{"compound": "Nb4GeC3", "space_group": "P63/mmc", "method": "r²SCAN", "calculated band gap [eV]": 0.00}
{"compound": "Y2Ge2O7", "space_group": "C2/m", "method": "HSE", "calculated band gap [eV]": 5.86}
{"compound": "Lu7Bi8AlO32", "space_group": "C2", "method": "B3LYP", "calculated band gap [eV]": 2.27}
{"compound": "TmPr15I16O80", "space_group": "C2, monoclinic", "method": "HSE", "remark": "4f levels left out", "calculated band gap [eV]": 3.16}
{"compound": "ScYSb", "space_group": "P4/nmm, tetragonal", "method": "r²SCAN", "calculated band gap [eV]": 0.00}
{"compound": "silver chromium diselenide", "space_group": "R3m, rhombohedral", "lab value": "band gap = 0.5 eV (ordered layered phase, single crystal, optical conductivity from reflectivity)", "method": "HSE", "calculated band gap [eV]": 1.25}
{"compound": "CsCl-type magnesium oxide", "lab value": "MgO (rocksalt, Fm-3m): band gap = 7.77 eV (300 K)", "method": "HSE", "calculated band gap [eV]": 4.19}
{"compound": "Ag2VO6As", "space_group": "P-1, triclinic", "method": "HSE", "calculated band gap [eV]": 2.91}
{"compound": "Mg2AuInTe4", "space_group": "I-42m", "method": "an optimally tuned hybrid with spin-orbit coupling", "calculated band gap [eV]": 1.62}
{"compound": "PrTa3O9", "space_group": "P21/m", "method": "HSE", "remark": "4f levels left out", "calculated band gap [eV]": 4.03}
{"compound": "KMgSb", "space_group": "P4/nmm", "method": "HSE", "calculated band gap [eV]": 1.89}
{"compound": "lead hexafluorozirconate", "space_group": "C2/m, monoclinic", "method": "G0W0 with spin-orbit coupling", "calculated band gap [eV]": 7.64}
{"compound": "Ca7Ti8SnO24", "space_group": "I-4m2", "method": "HSE", "calculated band gap [eV]": 2.72}
{"compound": "Ba3Ti2O7", "space_group": "Fmm2", "method": "HSE", "calculated band gap [eV]": 3.87}
{"compound": "Al2GaN3", "space_group": "Cm, monoclinic", "lab value": "Al2GaN3 (alloy, P63mc): band gap = 4.87 eV (film, optical transmittance and reflectance)", "method": "HSE", "calculated band gap [eV]": 4.71}
{"compound": "Zn2Cd", "space_group": "Fm-3m, cubic", "method": "r²SCAN", "calculated band gap [eV]": 0.00}
{"compound": "Cd7HgAg16Si8S32", "space_group": "Cm, monoclinic", "method": "r2SCANh", "calculated band gap [eV]": 2.07}
{"compound": "Al2InAs3", "space_group": "Cc, monoclinic", "system": "start: r²SCAN", "method": "GW (G0W0 from r2SCAN)", "calculated band gap [eV]": 2.25}
{"compound": "K2NiP2", "space_group": "Cmcm", "method": "HSE", "calculated band gap [eV]": 1.84}
{"compound": "MgBa2B6O12", "space_group": "R-3, rhombohedral", "lab value": "optical gap = 6.97 eV (single crystal, UV transmission cut-off)", "method": "HSE", "calculated band gap [eV]": 7.08}
{"compound": "Ti2VIn", "space_group": "Cmcm", "method": "r2SCAN+rVV10", "calculated band gap [eV]": 0.00}
{"compound": "Ta3NaO8", "space_group": "Ibam, orthorhombic", "method": "DD-r2SCANH with spin-orbit coupling", "calculated band gap [eV]": 4.83}
{"compound": "aluminum nitride", "space_group": "F-43m, cubic", "lab value": "band gap = 5.34 eV (zincblende)", "method": "HSE", "calculated band gap [eV]": 4.55}
{"compound": "Sb2OF8", "space_group": "P2/c, monoclinic", "method": "DD-RSH-CAM with spin-orbit coupling", "calculated band gap [eV]": 8.23}